FeRh2In in Pm-3m | LDA (remark: doubtful: it includes the strain energy of another functional's geometry) | energy relative to the Fm-3m order -9.301 meV/atom
Fe1 Mn2 Pd2 Pt1 in P4mm | MACE-MPA-0 (machine-learned potential) (remark: not the ground state) | lowest optical phonon at the zone centre (negative if imaginary) 72.47 cm⁻¹
TiC in P63/mmc, at 4 GPa | BLYP | volume 11 Å³/atom [measured: TiC (Fm-3m) at ambient pressure: volume 10.13 Å³/atom (diffraction)]
Bi2 Ga1 Sc1 in Ama2 | HSE06 | theoretical band gap 0.0 eV
Al1 Co1 Ir1 Ti1 in P4₂22 | PET-OMat-S (machine-learned potential) | formation energy -0.8 eV/atom
Mg2 N4 Ta1 Zr1 in Imma, Imma configuration, 46% heteroatomic pairs | r²SCAN | density 7.177 g/cm³ | mean distance to the nearest neighbour 2.183 Å | lattice constant a 6.211 Å | lattice constant b 6.330 Å | lattice constant c 8.869 Å
Ag4 Au4 Sn1 in I4/mmm | MACE-MPA-0 (machine-learned potential) | bulk modulus 91 GPa
GaAl5As6 in Pmm2 | r²SCAN | theoretical smallest direct gap 1.775 eV